crystal  symmetry  case  experiment  method  remark  result
Cu2AlBS4  Fmm2  -  -  DFT-PBEsol  -  median photon energy of the optical transitions 5.606 eV; relative energy vs. I-4 ordering 32.65 meV/atom
RhCu2Al4  C2/m  -  -  MS0  -  density of states N(E) averaged over approximately EF ± 0.2 eV 0.335 states/eV per atom
Mo3NbC2N2  R-3m  -  -  DFT (r2SCAN)  -  density 8.538 g/cm³; average nearest-neighbour interatomic distance 2.146 Å; cell length a 3.045 Å; lattice parameter c 31.45 Å; ⟨d⟩ from the Mo site to its 6 NNs 2.190 Å
BaSi2  P4_332  -  BaSi2 (orthorhombic): band gap 1.3 eV (polycrystal, resistivity vs temperature)  evGW@r²SCAN  doubtful  computed bandgap 0.33 eV
ordered Ga0.8Al0.2As  I-4  (001) in-plane biaxial strain of +0.5%  -  GFN1-xTB (tight binding)  -  energy relative to the unstrained structure 0.287 meV/atom; mean biaxial stress (tension positive) 0.374 GPa
ordered In0.25Ga0.75S  R3m  pressure: 2 GPa  -  r²SCAN+D3(BJ)  -  hole eff. mass (directional harmonic avg.) 0.387 m_e
ordered Ba0.5Sr0.5TiO3  R3m  -  Ba0.5Sr0.5TiO3 (alloy, Pm-3m): smallest direct gap 3.96 eV (film, optical transmittance)  hybrid DFT (HSE06)  -  computed min. direct gap 3.622 eV
Si  P4_32_12  -  Si (diamond, Fd-3m): bulk modulus 99 GPa  Tersoff (force field)  -  B0 53 GPa